Task: estimate the r2SCAN result for Sc6Sb2PS3 (C2/m).
Answer: density 4.336 g/cm³, mean distance to the nearest neighbour 2.664 Å, lattice constant a 6.715 Å, lattice constant b 11.60 Å, lattice constant c 6.683 Å and β of the conventional cell 109.6 °

Q: What does r2SCAN give for LaPd2Ga (P63/mmc)?
A: The density is 8.496 g/cm³, the mean distance to the nearest neighbour is 2.746 Å, the lattice constant a is 4.438 Å, the lattice constant c is 9.658 Å and the mean distance from the La site to its 8 nearest neighbours is 3.101 Å.

Q: What does r2SCAN give for Ga2AlAsBi2 (P3m1)?
A: The density is 6.303 g/cm³, the mean distance to the nearest neighbour is 2.604 Å, the lattice constant a is 4.344 Å, the lattice constant c is 10.63 Å and the mean distance from the Bi site to its 4 nearest neighbours is 2.707 Å.

Q: What does r2SCAN give for Y2GaTe (R-3m)?
A: The density is 5.637 g/cm³, the mean distance to the nearest neighbour is 2.994 Å, the lattice constant a is 4.117 Å, the lattice constant c is 22.59 Å and the mean distance from the Y site to its 6 nearest neighbours is 3.034 Å.

Q: What does r2SCAN give for SrN3I (P21/m)?
A: The density is 4.125 g/cm³, the mean distance to the nearest neighbour is 1.904 Å, the lattice constant a is 5.722 Å, the lattice constant b is 4.500 Å, the lattice constant c is 8.160 Å and the β of the conventional cell is 100.6 °.

Q: What does PBEsol give for AuGa2 (Ibam) (remark: doubtful)?
A: The density is 10.60 g/cm³.

Q: What does r2SCAN give for BaSi (Pnma)?
A: The density is 4.389 g/cm³, the mean distance to the nearest neighbour is 2.955 Å, the lattice constant a is 9.405 Å, the lattice constant b is 4.135 Å, the lattice constant c is 6.437 Å and the mean distance from the Ba site to its 6 nearest neighbours is 3.461 Å.
Experimentally, BaSi (Cmcm) has a density of 4.433 g/cm³ (X-ray).

Task: estimate the r2SCAN result for CoNi2Zn3 (P4/mmm).
Answer: density 8.985 g/cm³, mean distance to the nearest neighbour 2.455 Å, lattice constant a 2.855 Å, lattice constant c 8.444 Å and mean distance from the Zn site to its first shell of neighbours 2.539 Å

Q: What does r2SCAN give for ZnSnBi2 (R3m)?
A: The density is 7.246 g/cm³, the mean distance to the nearest neighbour is 2.791 Å, the lattice constant a is 4.617 Å, the lattice constant c is 22.42 Å and the mean distance from the Bi site to its 4 nearest neighbours is 2.846 Å.

Q: What does PBEsol give for Ba2Cd2Cu4ZnHg (C222)?
A: The density is 7.871 g/cm³, the mean distance to the nearest neighbour is 2.720 Å, the lattice constant a is 6.234 Å, the lattice constant b is 11.02 Å, the lattice constant c is 6.263 Å and the mean distance from Zn to its 4 nearest neighbours is 2.592 Å.

Task: estimate the r2SCAN result for Hg2WO4 (C2/c).
Answer: density 9.394 g/cm³, mean distance to the nearest neighbour 1.922 Å, lattice constant a 8.793 Å, lattice constant b 11.67 Å, lattice constant c 4.934 Å and β of the conventional cell 115.0 °
As measured, it has a = 8.73, b = 11.476, c = 4.932 Å (diffraction cell quoted from ICSD 90085, on the paper's own axes).

Q: What does r2SCAN give for ZrTiZn (P4/nmm)?
A: The density is 6.239 g/cm³, the mean distance to the nearest neighbour is 2.800 Å, the lattice constant a is 3.128 Å, the lattice constant c is 11.12 Å and the mean distance from the Zn site to its 13 nearest neighbours is 2.964 Å.

Task: estimate the PBEsol result for RbScSe2 (R-3m).
Answer: density 4.484 g/cm³, mean distance to the nearest neighbour 2.879 Å, lattice constant a 3.976 Å, lattice constant c 23.40 Å and mean distance from the Sc site to its 6 nearest neighbours 2.724 Å

Task: estimate the HSE06 result for Be2SnZn2Se5 (Imm2).
Answer: density 4.921 g/cm³, mean distance to the nearest neighbour 2.360 Å, lattice constant a 3.865 Å, lattice constant b 21.91 Å, lattice constant c 5.279 Å and mean distance from the Se site to its first shell of neighbours 2.425 Å

Q: What does r2SCAN give for NbGeP (P4/nmm)?
A: The density is 6.789 g/cm³, the mean distance to the nearest neighbour is 2.573 Å, the lattice constant a is 3.507 Å, the lattice constant c is 7.816 Å and the mean distance from the Nb site to its 9 nearest neighbours is 2.695 Å.

Task: estimate the r2SCAN result for In2SbAs (P3m1).
Answer: density 5.561 g/cm³, mean distance to the nearest neighbour 2.700 Å, lattice constant a 4.468 Å, lattice constant c 7.362 Å and mean distance from the Sb site to its 4 nearest neighbours 2.800 Å